DFT results

r²SCAN run on TiTaNb2Co8 in R3m, +3% biaxial strain in the (0001) plane finished: lattice parameter a = 4.840 angstrom, lattice parameter c = 22.58 angstrom, mass density = 9.634 g/cm^3, average nearest-neighbor distance = 2.464 angstrom, shortest bond length from Nb to its first coordination sphere = 2.665 angstrom, distance from Nb to its farthest first-shell neighbor = 2.994 angstrom
r2SCAN+rVV10 run on NiCoB2 in Pmn21 finished: electronic density of states near the Fermi level (within about 0.2 eV) = 0.429 states/eV per atom
PBE run on K3P in P63/mmc finished: average volume per atom = 35.7 Å^3/atom
PET-OMat-S (machine-learned potential) run on Cr2CoGa in Fm-3m (remark: without LO-TO splitting) finished: ω_max(Γ) = 265 cm^-1
PBE run on Tm4Fe3Al16 in P4/mmm finished: E_form = -0.40 eV per atom
EAM (force field) run on Cu5Co3 in P-6m2 finished: average volume per atom = 12.8 Å^3/atom
LDA run on rutile WO2 in P42/mnm finished: average volume per atom = 10.7 Å^3/atom; vs experimental value: WO2 (P21/c): volume = 11.09 Å³/atom (diffraction)
PBE run on LaYO3 in P3m1, +0.75% uniaxial strain along [0001] finished: average volume per atom = 15.3 Å^3/atom